1. K$_{2}$Se$_{3}$ (Cmc2$_{1}$, #36): PBE+D3(BJ) (remark: without LO-TO splitting) highest phonon wavenumber at q = 0 (without LO–TO splitting) 232 cm-1
2. Ta$_{2}$NbC$_{3}$ (Immm, #71): PET-OMAD-S (machine-learned potential) (remark: without LO-TO splitting) highest phonon wavenumber at q = 0 (without LO–TO splitting) 652 cm-1
3. Fe$_{5}$Pt$_{2}$Ni$_{4}$Ag (Pmm2, #25): EAM (force field) (remark: without LO-TO splitting) highest phonon wavenumber at q = 0 (without LO–TO splitting) 280 cm-1
4. MoSSe, 2D form: LDA (remark: without LO-TO splitting) highest phonon wavenumber at q = 0 (without LO–TO splitting) 447 cm-1
5. LiAg2Al (P4/mmm): PBE (remark: without LO-TO splitting) highest phonon wavenumber at q = 0 (without LO–TO splitting) 353 cm-1
6. AgCoO$_{2}$ (R$\bar{3}$m, #166), +1.5% shear deformation between [0001] and [11$\bar{2}$0]: PBEsol (remark: without LO-TO splitting) highest phonon wavenumber at q = 0 (without LO–TO splitting) 625 cm-1
7. KNbO3 (P4mm), +0.8% uniaxial strain along [100]: r²SCAN+D3(BJ) (remark: without LO-TO splitting) highest phonon wavenumber at q = 0 (without LO–TO splitting) 599 cm-1 [experiment: unstrained KNbO3 (orthorhombic perovskite, Amm2): highest zone-centre phonon = 600 cm⁻¹ (ceramic, 300 K, Raman)]
8. Hf$_{2}$CN (R$\bar{3}$m, #166): SevenNet-l3i5 (machine-learned potential) (remark: without LO-TO splitting) highest phonon wavenumber at q = 0 (without LO–TO splitting) 606 cm-1
9. SnSi5C6 (Cm): GFN1-xTB (tight binding) (remark: without LO-TO splitting) highest phonon wavenumber at q = 0 (without LO–TO splitting) 798 cm-1
10. Mg$_{3}$ZnO$_{4}$ (Pm$\bar{3}$m, #221): PBE+D3(BJ) (remark: without LO-TO splitting) highest phonon wavenumber at q = 0 (without LO–TO splitting) 521 cm-1
11. RbKBrI (P4/mmm, #123): PBE (remark: without LO-TO splitting) highest phonon wavenumber at q = 0 (without LO–TO splitting) 102 cm-1
12. PbAuOF (P4/nmm, #129): SevenNet-l3i5 (machine-learned potential) (remark: without LO-TO splitting) highest phonon wavenumber at q = 0 (without LO–TO splitting) 340 cm-1
13. B1 ZnO: r2SCAN (remark: without LO-TO splitting) highest phonon wavenumber at q = 0 (without LO–TO splitting) 229 cm-1 [experiment: ZnO (P63mc): highest zone-centre phonon = 552 cm⁻¹ (the silent B1 mode, at 10 K, by inelastic neutron scattering, on a single crystal)]
14. Hf$_{5}$ZrN$_{6}$ (C2/m, #12): PET-OMAD-S (machine-learned potential) (remark: without LO-TO splitting) highest phonon wavenumber at q = 0 (without LO–TO splitting) 567 cm-1
15. PdNi2 (Immm): PET-OMat-S (machine-learned potential) (remark: without LO-TO splitting) highest phonon wavenumber at q = 0 (without LO–TO splitting) 228 cm-1
16. 2H-WSe$_{2}$ (P6$_{3}$/mmc, #194): optB88-vdW (remark: without LO-TO splitting) highest phonon wavenumber at q = 0 (without LO–TO splitting) 296 cm-1 [experiment: highest zone-centre phonon = 310 cm⁻¹ (resonant Raman scattering)]